Computed values

r2SCAN+SOC predicts that PtAl$_5$ (space group P$\bar{3}$m1) has a density of states N(E) averaged over approximately E$_F$ ± 0.2 eV of 0.362 states/eV per atom.
r2SCAN meta-GGA gives LuV4Cu3O12 (space group Im-3) an elastic stiffness constant C$_{44}$ of 101.9 GPa, a maximum local spin moment of 0.920 Bohr magnetons, a Poisson's ratio (Voigt–Reuss–Hill average) of 0.298, an isotropic aggregate V$_P$ of 7.732 km/s, an isotropic aggregate V$_S$ of 4.144 km/s and an elastic-constant Debye temperature T$_D$ of 647.7 K.
r2SCAN meta-GGA predicts that PbZrTi$_2$O$_7$ (space group P2$_1$/m) (using the PbHf$_2$ZrO$_7$ cell parameters) has a calculated E$_{gap}$ of 2.7 eV.
r2SCAN meta-GGA predicts that TiNbGaC (space group P$\bar{6}$m2) has a bulk modulus of 173 GPa.
DFT (PBEsol) gives ordered Co$_2$Si$_{0.5}$Ge$_{0.5}$ (space group Pmn2$_1$) a density of states N(E) averaged over approximately E$_F$ ± 0.4 eV of 1.081 states/eV per atom, a spin polarization P close to the Fermi level of -8.24 % and a maximum local spin moment of 0.373 Bohr magnetons.
r2SCAN+D3(BJ) gives C$_4$Cl$_3$CoO$_4$Si (space group R3) a formation energy from the elements of -0.9 eV/atom.
PET-MAD-S 1.6+D3(BJ) (machine-learned potential) predicts that Sr$_4$As$_2$ClBr (space group P2/m) (46% unlike-species pairs, P2/m ordering) has a V/N of 31 A^3/atom.
r2SCAN meta-GGA gives SrAu2Al2 (space group P4/nmm) a unit cell dimension a of 4.487 Å, a cell length c of 10.55 Å, a calculated density of 8.373 g/cm³ and a mean nearest-neighbor separation of 2.769 Å.
GW (G0W0@LDA) predicts that ZrPdPb (space group F$\bar{4}$3m) (using the TiPdPb cell parameters) has a calculated E$_{gap}$ of 0.6 eV.
PET-OMat-S (machine-learned potential) predicts that FePt$_2$Ag (space group P4/mmm) has a V/N of 15 A^3/atom.
GLLB-SC predicts that In2Si2O7 (space group Fd-3m) has an electron effective mass m* of 0.35 m_e.
r2SCAN meta-GGA predicts that Rb$_3$Ag$_3$As$_2$ (space group R$\bar{3}$m) (using the K$_3$Ag$_3$As$_2$ cell parameters) has a calculated direct gap E$_g$,dir of 1.407 eV.
TASK gives In$_3$AuAl$_2$Sb$_6$ (space group Pmm2) a density of states N(E) averaged over approximately E$_F$ ± 0.4 eV of 0.318 states/eV per atom.
DFT (PBEsol) gives In (space group Fm-3m) a calculated E$_{gap}$ of 0.0 eV. In experiments on In (I4/mmm), the band gap is 0 eV (a metal, no gap).
DFT (PBEsol) predicts that Mo$_4$V$_5$CrCo$_2$ (space group C2/m) has a bulk modulus of 248 GPa.
M06-SX predicts that SrNiCl$_6$ (space group R$\bar{3}$) has a calculated direct gap E$_g$,dir of 2.419 eV.
sX-LDA gives TiTcPtAl (space group F$\bar{4}$3m) a calculated E$_{gap}$ of 0.2 eV.
PET-MAD-S 1.6 (machine-learned potential) predicts that KCdCO$_3$F (space group P$\bar{6}$m2) (pressurized to 1.5 GPa) has a V/N of 14 A^3/atom. In experiments on KCdCO3F (P-6m2) at ambient pressure, the volume is 14.44 Å³/atom (293 K, diffraction).
r2SCAN meta-GGA predicts that Na2ZnSnS4 (space group I-42m) has an electron effective mass m* of 0.28 m_e.
DFT (PBEsol) predicts that MgGa$_2$GeO$_6$ (space group R$\bar{3}$) has a threshold energy for strong absorption (10 per micrometer) of 4.473 eV, a power reflection coefficient at 589 nm of 11.17 %, an index of refraction at 589 nm of 2.004, an imaginary part of the refractive index at 589 nm of 0.000, an index of refraction at 193 nm of 2.292 and an imaginary part of the refractive index at 193 nm of 0.352.
MEAM (force field) gives MnCo$_3$ (space group P6$_3$/mmc) (biaxial ε$_∥$ = +2%, (0001) plane) a V/N of 11 A^3/atom.
DFT (PBEsol) gives AuCu$_6$In (space group P$\bar{6}$m2) a formation energy from the elements of 0.0 eV/atom.
r2SCAN meta-GGA predicts that Sc$_4$PtNi$_2$Al (space group R$\bar{3}$m) (biaxial ε$_∥$ = -0.5%, (0001) plane) has a V/N of 17 A^3/atom.
GLLB-SC gives SnI$_3$Br (space group Pmn2$_1$) a calculated E$_{gap}$ of 3.4 eV.